{"compound": "Ge2ScBiSeTe4", "space_group": "No. 8", "method": "PET-OMat-S (machine-learned potential)", "volume [Å³/atom]": 31}
{"compound": "rocksalt lead selenide", "method": "SevenNet-0 (machine-learned potential)", "volume [Å³/atom]": 30, "experiment": "volume = 28.67 Å³/atom (298 K, diffraction)"}